First-principles data

TaN [P-62m] by SevenNet-0 (machine-learned potential) -> average volume per atom 11.5 Å³ per atom [experimental value: volume = 11.34 Å³/atom (diffraction)]
rutile GeO2 [P42/mnm], +2.25% shear strain between [100] and [001] by rigid-ion Morse (force field) -> lowest zone-centre optic mode frequency (negative when imaginary) 215.0 cm⁻¹
TiBi2PbO6 [R3], +1% equibiaxial strain in (0001) by LDA+U -> hole conductivity effective mass (directional harmonic mean) 0.830 mₑ, energy relative to the unstrained structure 1.871 meV atom⁻¹, ⟨σ∥⟩ (tension positive) 2.112 GPa
Ti2BiKO6 [Fm-3m] by GLLB-SC (remark: doubtful) -> hole conductivity effective mass (directional harmonic mean) 1.441 mₑ
Y2MgO4 [I4/mmm] by r²SCAN -> lattice parameter along the a axis 3.762 angstrom, c-axis lattice parameter 11.77 angstrom, crystal density 5.305 g/cc, average nearest-neighbor distance 2.030 angstrom
Al4As3PO16 [I-4], +3% uniaxial deformation along [001] by HSE06@PBE -> calculated smallest direct gap 6.243 eV
ordered HfS0.5Se1.5, freestanding sheet, under an in-plane biaxial strain of +1.5% by GGA-PBE -> average nearest-neighbor distance 2.642 angstrom, thickness d from the bottommost to the topmost atom 3.206 angstrom, shortest S nearest-neighbour distance 2.565 angstrom, longest S bond length in the first coordination shell 2.568 angstrom
ZrPt4Se10 [P-3m1] by PBE+D3(BJ) -> electronic density of states near the Fermi level (within about 0.4 eV) 0.225 states/eV per atom
CaLi2SiO4 [P3_121], uniaxial ε_[0001] = +2.4%, ε⊥ = 0 by rigid-ion Morse (force field) -> energy relative to the unstrained structure 3.652 meV atom⁻¹, σ (uniaxial, tension positive) 4.319 GPa
CuFe5Se6 [R-3], +1% equibiaxial strain in (0001) by GGA-PBE -> average volume per atom 16.3 Å³ per atom
ordered In0.375Al0.625P [Cm] by optB88-vdW (remark: doubtful: it includes the strain energy of another functional's geometry) -> formation enthalpy -0.54 eV/atom
Mn6K3O13 [C2/m] by PBE+U -> lattice parameter along the a axis 14.98 angstrom, b 3.957 angstrom, c-axis lattice parameter 9.006 angstrom, interaxial angle β in the conventional cell 97.90 deg
2H-SnS2 [P-3m1], +0.5% biaxial strain in the (0001) plane by PBE+D3(BJ) (remark: without LO-TO splitting) -> highest Γ-point phonon frequency 327 cm⁻¹ [experimental value: unstrained SnS2 (P-3m1): highest zone-centre phonon = 339 cm⁻¹ (single crystal, room-temperature far-infrared reflectivity)]
Al2GaP3 [P3m1] by GGA-PBE -> average volume per atom 20.9 Å³ per atom
AgAu3 [Pm-3m], in the Au3Zn lattice by revPBE (remark: doubtful) -> electronic density of states near the Fermi level (within about 0.2 eV) 0.251 states/eV per atom, avg. Fermi velocity vF 10.18 10⁵ m/s
ordered In0.5Ga0.5Sb [P3m1], -2% equibiaxial strain in (10-10) by PET-MAD-S 1.6 (machine-learned potential) -> lowest zone-centre optic mode frequency (negative when imaginary) 39.17 cm⁻¹
C5Si [P3m1] by PBE+D3(BJ) -> mean clamped-ion dielectric constant 6.826, static refractive index n(0) averaged over directions 2.613, Δn (ne − no) -0.022
ordered Ge0.625Si0.375 [P3m1], +1.2% uniaxial deformation along [1-100] by PET-MAD-S 1.6 (machine-learned potential) (remark: without LO-TO splitting) -> highest Γ-point phonon frequency 477 cm⁻¹
SnGeSiO6 [P2] by WC -> electron band mass 0.49 mₑ
trigonal Mg3Sb2 by GGA-PBEsol -> average volume per atom 25.6 Å³ per atom [experimental value: volume = 26.18 Å³/atom (diffraction)]
Fe2O3 [R-3c], +1.6% equibiaxial strain in (0001) by PET-OMat-S (machine-learned potential) -> average volume per atom 10.8 Å³ per atom [experimental value: unstrained Fe2O3 (R-3c): volume = 10.04 Å³/atom (diffraction)]
Mo4InSe8 [F-43m], -1.5% uniaxial strain along [110] by GGA-PBE (remark: doubtful: the cells may differ in a second way, such as a distortion that only some of them made, so their differences needn't come from the stated change) -> maximum site-projected spin moment 0.169 Bohr magnetons
IrPbBaO4 [I4mm] by GGA-PBEsol -> crystal density 9.853 g/cc, average nearest-neighbor distance 2.155 angstrom, lattice parameter along the a axis 3.951 angstrom, c-axis lattice parameter 12.97 angstrom, avg. NN distance at the Pb site (9 neighbors) 2.683 angstrom
TiRuO3 [R3c], at 2.5 GPa by GLLB-SC -> calculated smallest direct gap 1.222 eV
TaTiLaO6 [Pna2_1], -2.25% biaxial strain in (001), no Poisson relaxation by GGA-PBE -> electron band mass 1.70 mₑ
BaSrHfZrO6 [F-43m], +1% biaxial strain in the (001) plane by SevenNet-l3i5 (machine-learned potential) -> energy relative to the unstrained structure 3.147 meV atom⁻¹, ⟨σ∥⟩ (tension positive) 3.337 GPa
GeZr2O6 [C2], +1% uniaxial deformation along [001] by mBJ -> electron band mass 1.91 mₑ
NiPr2B10 [Pbam] by GGA-PBE -> average volume per atom 10.3 Å³ per atom
hexagonal VSi2, -4.5% uniaxial deformation along [11-20] by GGA-PBE -> average strain perpendicular to the loading direction 0.704 %
HfZrMo4N6 [R3], +1.6% biaxial strain in the (0001) plane by revPBE -> electronic density of states near the Fermi level (within about 0.4 eV) 0.461 states/eV per atom
TaS2, freestanding sheet, under an in-plane biaxial strain of +4% by GGA-PBE -> workfunction 5.11 eV
ordered Sn0.25Si0.5Ge0.25O2 [P1] by r2SCAN+D3(BJ)-ATM (remark: doubtful) -> hole conductivity effective mass (directional harmonic mean) 3.284 mₑ